Computed values

BaSi [Cmcm, #63] / DFT (PBEsol) / electrical resistivity at 300 K: 61 μΩ·cm
LaIn<sub>3</sub> [Pm-3m, #221] / DFT (PBEsol) / electrical resistivity at 300 K: 16 μΩ·cm; vs lab value: resistivity = 15.7 μΩ cm (AuCu3 type, single crystal, 300 K, four-probe dc)
SrPdAg<sub>4</sub> [P-6m2, #187] / DFT (r2SCAN) / electrical resistivity at 300 K: 7 μΩ·cm
YSiH [Cmcm] / DFT (PBEsol) / electrical resistivity at 300 K: 16 μΩ·cm
VGaAl2 [I4/mmm] / DFT (PBEsol) / electrical resistivity at 300 K: 24 μΩ·cm
ZrBe<sub>2</sub>H [P-6m2, #187] / DFT (r2SCAN) / electrical resistivity at 300 K: 14 μΩ·cm
NaSn<sub>5</sub> [Pmmm, #47] / DFT (r2SCAN) / electrical resistivity at 300 K: 20 μΩ·cm
CeMg2Si2-type BaPd<sub>2</sub>As<sub>2</sub> / DFT (r2SCAN) / electrical resistivity at 300 K: 27 μΩ·cm
HfSiAs [P4/nmm, #129] / DFT (r2SCAN) / electrical resistivity at 300 K: 18 μΩ·cm
Zr<sub>2</sub>Zn<sub>3</sub>Ga<sub>3</sub> [Fmmm, #69] / DFT (r2SCAN) / electrical resistivity at 300 K: 11 μΩ·cm
MoGeSi [P4/nmm, #129] / DFT (PBEsol) / electrical resistivity at 300 K: 18 μΩ·cm
NbTc2Ge [Fm-3m] / DFT (r2SCAN) / electrical resistivity at 300 K: 13 μΩ·cm
V4AuAlC2 [P-6m2] / DFT (PBEsol) / electrical resistivity at 300 K: 20 μΩ·cm
AlB2-type YB<sub>2</sub> [P6/mmm, #191] / DFT (r2SCAN) / electrical resistivity at 300 K: 15 μΩ·cm; vs lab value: resistivity = 39 μΩ cm (298 K)
RhSb [Pnma, #62] / DFT (r2SCAN) / electrical resistivity at 300 K: 32 μΩ·cm
CrB-type CaSi / DFT (r2SCAN) / electrical resistivity at 300 K: 37 μΩ·cm; vs lab value: resistivity = 61.8 μΩ cm (CrB type, 300 K, four-point van der Pauw)
Th<sub>3</sub>Al<sub>2</sub>Si<sub>3</sub>H [P-62m, #189] / DFT (r2SCAN) / electrical resistivity at 300 K: 42 μΩ·cm
MoTcP<sub>2</sub> [P-6m2, #187] / DFT (r2SCAN) / electrical resistivity at 300 K: 23 μΩ·cm
YPdGa<sub>2</sub> [Cmcm, #63] / DFT (PBEsol) / electrical resistivity at 300 K: 24 μΩ·cm
B2 RhBe / DFT (r2SCAN) / electrical resistivity at 300 K: 6 μΩ·cm
ScNi<sub>2</sub>B<sub>2</sub>C [I4/mmm, #139] / DFT (PBEsol) / electrical resistivity at 300 K: 45 μΩ·cm
SrPd2Ag3 [P6/mmm] / DFT (PBEsol) / electrical resistivity at 300 K: 7 μΩ·cm
Ti<sub>2</sub>GaC MAX phase [P6<sub>3</sub>/mmc, #194] / DFT (r2SCAN) / electrical resistivity at 300 K: 15 μΩ·cm
Sr4InGe3 [Imm2] / DFT (r2SCAN) / electrical resistivity at 300 K: 49 μΩ·cm